LDA+U run on CrMo2S2Se4 in P3m1, (0001) plane strained biaxially by -3% (remark: not the ground state; doubtful) finished: atomic volume = 17.9 A^3/atom
GGA-PBEsol run on ordered Ba0.5Sr0.5PtGe3 in Amm2, -1.5% [001] uniaxial strain finished: atomic volume = 20.6 A^3/atom
AM05 run on Ga3AuLa in I4mm finished: atomic volume = 20.0 A^3/atom
GGA-PBEsol run on Cs2Te in Pnma finished: atomic volume = 50.2 A^3/atom
GFN1-xTB (tight binding) run on ordered In0.5Al0.5P0.5As0.5 in R3m finished: atomic volume = 23.7 A^3/atom
HSE06 hybrid DFT run on ZnKSb in P-6m2 finished: atomic volume = 32.2 A^3/atom [measured: ZnKSb (P63/mmc): volume 31.24 Å³/atom (diffraction)]
r2SCAN+D4 run on sphalerite-type CdTe, +3% [110] uniaxial strain finished: atomic volume = 35.1 A^3/atom [measured: unstrained CdTe (F-43m): volume 34.01 Å³/atom (diffraction)]
GGA-PBEsol run on Bi3Ba6IBr2 in C2/m finished: atomic volume = 42.5 A^3/atom